Calculations on delta-NbN with PBE+SOC yield a N(E) within ~0.2 eV of E_F of 0.525 states/eV per atom and a ⟨v_F⟩ of 7.910 10⁵ m/s.
With GGA-PBE, we obtain for tetragonal BaTiO3 (P4mm) (-0.5% uniaxial strain along [001]) a unit-cell edge length a of 3.996 Å, a cell length c of 4.160 Å, a ρ_calc of 5.830 g/cc, a mean NN distance of 2.094 Å, a min. O–1NN distance of 1.826 Å and a longest O–X distance (X = first-shell neighbor) of 2.006 Å. In experiments on unstrained BaTiO3 (P4mm), the density is 5.9 g/cm³ (single crystal, given as specific gravity). In experiments on unstrained BaTiO3 (ferroelectric tetragonal perovskite, P4mm), a = 3.992, c = 4.036 Å (300 K).
Calculations on a two-dimensional (2D) nanosheet of ordered Cd0.5Zn0.5F2 (uniaxial Δa/a_0 = +1.2%, with a the shortest lattice vector) with GGA-PBEsol yield an EA of 4.8 eV.
With GGA-PBEsol, we obtain for monoclinic ordered Ba0.5Sr0.5TiO3 (#8) (+1% (001) biaxial strain) a wavenumber of the lowest-lying optical phonon at the Brillouin zone centre (negative if imaginary) of 92.46 cm-1.